Calculated properties

Formula; Space group; Functional; Remark; Computed VBM–CBM gap [eV]; experimental value
SnIrZr; No. 190; r2SCAN; -; 0.00; -
Li2AcSn; Fm-3m; r2SCAN; -; 0.00; -
CaNaSb3O9; No. 2; r2SCAN; -; 3.46; -
YTi6Rh3; Cmcm; r2SCAN; -; 0.00; -
TiZrN2Br2; No. 13; HSE06; -; 2.18; -
Bi2Pb2Ca3O12; No. 163; HSE06; -; 2.68; -
BiYO2Br2; No. 51; HSE06; -; 4.37; -
Bi2PbO6; No. 162; HSE06; -; 1.25; optical gap 1.92 eV (PbSb2O6 type, diffuse reflectance)
CuY2CsO4; No. 187; DD-r2SCANH with spin-orbit coupling; -; 4.11; -
CuAlTeSe; I212121; HSE06; -; 1.84; -
Zr3PbSi4O16; No. 115; r2SCAN+rVV10; -; 2.35; -
Tl3AsSe4; R3m; HSE06; -; 1.29; -
BaHgO2; R-3m; HSE06; -; 3.99; -
Cu3Te2; No. 129; r2SCAN; -; 0.00; -
CdP2H6Br2; Cmcm; r2SCAN+D4; -; 3.53; -
RuCa2H6; No. 225; HSE06; -; 3.91; -
BaW2S7; C2; DD-r2SCANH with spin-orbit coupling; -; 3.04; -
Ba2MgF6; I4/mmm; PBEsol; -; 6.97; -
Bi2Ba2O5; No. 14; an optimally tuned hybrid with spin-orbit coupling; -; 3.06; -
RbNi3Sn5; P6/mmm; PBE; -; 0.00; -
Pb2Na5Cl13; No. 2; r2SCAN+rVV10; -; 1.47; -
CsVB2O6; Pmn21; r2SCAN; -; 2.79; -
Ga2SeS; No. 160; rev-vdW-DF2; -; 1.01; -
TiGeO3; R-3; rev-vdW-DF2; -; 1.26; -
SnZrS3; No. 62; HSE06; -; 1.52; band gap 1.16 eV (powder, optical measurement)
Zn3Te2Br2; Cm; HSE06; -; 2.23; -
NpO3F; No. 71; HSE06; -; 2.83; -
Ca2AsBr; I41/amd; r2SCAN; -; 1.74; -
CoTbGe3; No. 107; r2SCAN; 4f levels left out; 0.00; -
GaTlF6; No. 148; HSE06; -; 5.02; -
CdLi2Cl4; No. 74; DD-RSH-CAM with spin-orbit coupling; -; 7.18; -
InBeF3; No. 29; r2SCAN+rVV10; -; 0.43; -